| formula | symmetry | theory | atomic volume [Å³/atom] | experimental value |
|---|---|---|---|---|
| MnICl | #59 | r2SCAN+rVV10 | 30 | - |
| La2Ru5B4 | #69 | DFT (r2SCAN) | 14 | - |
| YBiO4 | #13 | r2SCAN+rVV10 | 13 | - |
| BaNi | P63/mmc | DFT (PBE) | 28 | - |
| NaAlSi | #194 | DFT (PBE) | 24 | NaAlSi (P4/nmm): volume 21.03 Å³/atom (diffraction) |
| ZnBeSe2 | Pna21 | r2SCAN+rVV10 | 20 | - |
| ZrCuGe2 | #129 | DFT (r2SCAN) | 16 | - |
| TiCu2P2 | P-3m1 | DFT (r2SCAN) | 14 | - |
| YOs3B2 | #191 | DFT (PBE) | 13 | - |
| KB4O6Br | #143 | DFT (r2SCAN) | 19 | - |
| Ca2NdNbO6 | #146 | DFT (r2SCAN) | 14 | - |
| NbSBr | #44 | DFT (r2SCAN) | 23 | - |
| MgAl2O4 spinel | Fd-3m | DFT (PBEsol) | 10 | volume 9.42 Å³/atom (diffraction) |
| AcSBr | #186 | DFT (r2SCAN) | 34 | - |
| post-aragonite barium carbonate | - | DFT (r2SCAN) | 13 | BaCO3 (Pnma): volume 15.22 Å³/atom (diffraction) |
| TaO(PO4) | P4/n | DFT (r2SCAN) | 12 | TaO(PO4) (P21/c): volume 14.08 Å³/atom (diffraction) |